DFT results

At the r2SCAN level, HfZr₂VAl₃ (#187) shows a magnetization M of 0.16 μB per atom.
According to r2SCAN, YNi₄Au (#216) (non-spin-polarized) has a density of 10.47 g cm⁻³, a cohesive energy of 4.70 eV per atom and a N(EF) of 0.80 per eV per atom.
According to r2SCAN, Si2BON3 (P21/m) has a density of 2.83 g cm⁻³, an energy relative to competing phases of 183 meV per atom and a cohesive energy of 6.19 eV per atom.
According to r2SCAN+rVV10, CsAuO (Pnma) has a density of 6.73 g cm⁻³, an energy relative to competing phases of 48 meV per atom and a cohesive energy of 3.39 eV per atom. Experimentally, CsAuO (tetragonal, KAgO type, I-4) has a density of 7.26 g/cm³ (directly measured density).
At the r2SCAN level, RhSbO4 (Pnc2) shows a magnetization M of 0.00 μB per atom.
According to PBE, NdCuGa (#62) has an atomic volume of 20.5 Å^3/atom.
According to r2SCAN, Mg₂ZnAs₂ (#156) has an atomic volume of 20.0 Å^3/atom.
According to rev-vdW-DF2, CdI2-type GeI2 (P-3m1) has a ΔEf of -0.35 eV per atom. In the lab, it shows a formation enthalpy of -77.83 kJ/mol (powder, 298 K, solution calorimetry).
At the HSE06+D3 level, Mg2In2Te2Se3 (C2) shows a computed bandgap of 2.18 eV.
At the r2SCAN level, LiTl₃Sb₄O₁₂ (#143) shows a magnetization M of 0.00 μB per atom.
At the HSE06 level, Li2PdCl4 (Cmce) shows an atomic volume of 20.7 Å^3/atom.
At the r2SCAN level, MgRhPb (#62) shows a G of 31 GPa and a Young's modulus (Y) of 84 GPa.